Compound; Symmetry; Functional; Shear modulus (isotropic average) [GPa]; Young's modulus of a randomly oriented polycrystal [GPa]; Poisson's ratio of a randomly oriented polycrystal; c11 [GPa]; c12 [GPa]; c13 [GPa]; measured
akimotoite (magnesium metasilicate); #148; optB88-vdW; 124; 307; 0.240; 430; 141; 75.3; "shear modulus 130 GPa (Brillouin scattering), Poisson's ratio 0.24 (akimotoite), C11 472 GPa (ilmenite structure, 298 K), C12 153 GPa (single crystal, Brillouin spectroscopy at room conditions), C13 70 GPa (ilmenite, single crystal); MgSiO3 (phase not stated): Young's modulus 90 GPa (ceramic)"
LuNi2B2C; I4/mmm; revPBE+D3; 79.7; 211; 0.326; 292; 176; 141; C11 293.9 GPa (77 K, ultrasonic phase method), C12 163.4 GPa (77 K, ultrasonic phase method)